First-principles data

Na substituting for W in NiWO4 (space group P2/c) (1 in 4) was studied in DFT (r2SCAN) (remark: not the ground state), where its total magnetization of the cell equals 5 μ_B and its maximum site-projected spin moment equals 0.989 μ_B.
The C_N defect (site 3 of 3) in Ga4N3P (space group Pm) (1 out of 12) was studied in vdW-DF2, where its theoretical E_LUMO − E_HOMO equals 0.000 eV.
In experiments on In2O3 (Ia-3), the optical gap is 3.7 eV (roughly, the onset of strong absorption, above a weak onset, at an unstated temperature). In2O3 (space group C2/m) was studied in HSE06@PBE, where its theoretical smallest valence-to-conduction band gap at the same k-point equals 2.479 eV.
The neutral V_Ca defect in CdCa2I6 (space group P-31m) (27-atom supercell, elemental reference states) was studied in HSE06+D3(BJ) (remark: doubtful: it includes the strain energy of another functional's geometry), where its formation energy equals 7.39 eV.
The (001) surface of Pd2RhV2 (space group I4/mmm) (9.4-Å-thick slab) was studied in DFT (r2SCAN), where its electronic density of states near the Fermi level (within about 0.2 eV) equals 0.678 states/eV per atom.
Within PET-OMat-S (machine-learned potential), the (110) surface of HfZr3CN3 (space group P4mm) (9.1 Å film) is found to have a specific surface energy of 1.20 J/m².
Co3PdNi2 (space group P4/mmm) was studied in hybrid DFT (HSE06), where its magnetic moment equals 1.27 μB/atom.
Sc4Sn2S7N (space group Fmm2) (close pair) was studied in DFT (LDA) (remark: doubtful: the reference from which the result counts may be unsound), where its pair interaction energy E_int (negative values indicate attraction) equals 1.741 eV.
The Bi_Nb defect in AlRu2Nb (space group Fm-3m) (1 out of 8) was studied in DFT (r2SCAN), where its lattice parameter a equals 6.174 angstrom, its mean dopant-site bond length (CN = 8) equals 2.702 angstrom and its ΔV/V (per-atom volumes) equals 0.957 %.
The (001) surface of CrAsTe (space group P213) (6.3 Å film) was studied in hybrid DFT (HSE06) (remark: doubtful: the k-points may have missed a band edge, or a crossing of bands), where its ionization potential equals 5.28 eV.
Within DFT (PBEsol), ordered HfZr0.75Ti0.25O (space group Cm) is found to have an E_f of -1.84 eV atom⁻¹.
The (001) surface of CoMo5Ta6 (space group Immm) (6.7-Å-thick slab) was studied in DFT (r2SCAN), where its magnetic moment equals 0.14 μB/atom.
Co2HfBGe (space group I4mm) was studied in HISS, where its electronic density of states near the Fermi level (within about 0.4 eV) equals 0.217 states/eV per atom.
Within DFT (r2SCAN), the (110) surface of Cr8V (space group I4/mmm) (12.0-Å-thick slab) is found to have a specific surface energy of 3.58 J/m².
Co5Si (space group P4/mmm) was studied in mBEEF, where its electronic density of states near the Fermi level (within about 0.2 eV) equals 0.545 states/eV per atom, its spin polarization P close to the Fermi level equals -42.22 % and its maximum site-projected spin moment equals 1.907 μ_B.
Within DFT (PBEsol), a neutral Ru-on-Ir antisite in RuIrCo (space group I4mm) (27-atom cell, from the pure elements) is found to have a formation energy of 0.18 eV.
Within mBEEF, the neutral V_S defect (site 3 of 3) in ordered SnS0.75SeTe0.25 (space group Pm) (24-atom supercell, elemental reference states) (remark: doubtful: it includes the strain energy of another functional's geometry) is found to have a formation energy of 1.42 eV.
Within r²SCAN+SOC, Au substituting for Rh in TiRh3 (space group Pm-3m) (1 in 24) is found to have an electronic density of states near the Fermi level (within about 0.4 eV) of 0.798 states/eV per atom.
Within DFT (PBEsol), the (100) surface of AlPd2ScSr (space group I-4m2) (8.5-Å-thick slab) is found to have a specific surface energy of 1.13 J/m².
Within hybrid DFT (HSE06), the W_Mo defect in MoNbTi (space group P3m1) (1 out of 9) (remark: doubtful: it includes the strain energy of another functional's geometry) is found to have a substitution energy E_sub of 0.21 eV.
The neutral V_Sr defect in Al6PtSr (space group P4/mmm) (32-atom supercell, elemental reference states) was studied in DFT (PBEsol) (remark: doubtful), where its formation energy equals 3.03 eV.
The neutral V_In defect in L21 InCu2Ce (32-atom supercell, elemental reference states) was studied in hybrid DFT (HSE06) (remark: doubtful: it includes the strain energy of another functional's geometry), where its formation energy equals 4.34 eV.
Within hybrid DFT (HSE06), the (11-20) surface of Ga2PSb (space group P3m1) (8.1 Å film) (remark: doubtful: it includes the strain energy of another functional's geometry) is found to have a specific surface energy of 0.41 J/m².
The (010) surface of CsBC2F8 (space group P2_1/m) (11.3-Å-thick slab) was studied in hybrid DFT (HSE06), where its theoretical smallest valence-to-conduction band gap at the same k-point equals 7.690 eV.